Simulation summary

Formula	Space group	System	Theory	Remark	Result	experimental value
TiSnF8	-	sheet, -2% biaxial strain in its plane	GGA-PBEsol	-	electron affinity 6.56 eV	-
GaAlSb2	P3m1	+0.5% uniaxial strain along [1-100]	DFT-LDA	without LO-TO splitting	highest zone-center phonon frequency 320 cm⁻¹	-
cubic CsPbBr3	Pm-3m, no. 221	-	GGA-PBE	-	volume 43.3 Å³ per atom	volume = 40.45 Å³/atom (diffraction)
spinel MgCr2S4	-	lattice fixed to that of CdCr2S4	GGA-PBEsol	-	net magnetic moment 0.86 μB per atom	-